Calculated properties

Q: What does r2SCAN+rVV10 give for ZnInON in No. 29?
A: The incompressibility is 141 GPa.

Task: estimate the r2SCAN result for MgNi₂V₂O₈ in No. 64.
Answer: incompressibility 137 GPa

Task: estimate the G0W0 from r2SCAN result for NiP in No. 194.
Answer: G₀W₀ IMFP for 5 eV electrons 2.8 nm

Q: What does r2SCAN give for CsAuSi₂Br₆ in No. 205?
A: The shear elastic modulus is 5 GPa and the elastic modulus (E) is 12 GPa.

Task: estimate the r2SCAN result for Gd₂O₂Te in No. 139 (temperature: 300).
Answer: four-phonon scattering fraction for heat-carrying modes at 300 K from the Boltzmann transport equation with r2SCAN 10.1 % and Λ at κ_cum/κ_L = 0.5 (r2SCAN phonon BTE, 300 K) 6.4 nm

Q: What does r2SCAN+rVV10 give for VO(OH) in No. 160?
A: The formation enthalpy is -2.07 eV atom⁻¹.

Task: estimate the r2SCAN+U result for CoFeAu2O4 in R-3m.
Answer: formation enthalpy -0.96 eV atom⁻¹

Task: estimate the r2SCAN result for Ac₂O₃ in No. 62.
Answer: atomic volume 17.8 Å3/atom
Experimentally, Ac2O3 (P-3m1) has a volume of 18.16 Å³/atom (diffraction).

Task: estimate the r2SCAN+rVV10 result for In₃W₂Se₇ in No. 174.
Answer: formation enthalpy -0.61 eV atom⁻¹

Task: estimate the r2SCAN+rVV10 result for NaLa₃GeTe₃ in No. 221.
Answer: atomic volume 32.9 Å3/atom

Task: estimate the HSE06 result for YScTe₂S₂ in No. 1.
Answer: calculated lowest direct bandgap 0.44 eV

Q: What does r2SCAN, from the Fermi surface give for HfNbC₂ in No. 166?
A: The average plasma frequency ω_p is 5.84 eV.